Simulation summary

At the PET-OMat-S (machine-learned potential) level, a 2D form of ordered WS$_{0.5}$Se$_{1.5}$ (uniaxially strained in-plane by +3%, normal to a shortest lattice vector, remaining dimensions unchanged) shows an energy relative to the unstrained cell of 9.759 meV/atom and a uniaxial stress, positive in tension of 3.265 N/m.

According to rSCAN, Re2S3Te (P3m1) has a density of states within about 0.2 eV of the Fermi level of 0.573 states/eV per atom, a spin polarisation near the Fermi level of 29.95 % and a largest spin moment on one atom of 0.640 μB.

At the MACE-MPA-0 (machine-learned potential) level, Cu4CoPtNi2 (P4/mmm) shows an elastic constant C44 of 99.45 GPa.

According to GW (G₀W₀@PBE), ordered Mg$_{0.5}$Zn$_{0.5}$O (No. 156) has a computed smallest direct gap of 3.464 eV. In the lab, Mg0.5Zn0.5O (alloy, P63mc) shows a band gap of 4.5 eV (film).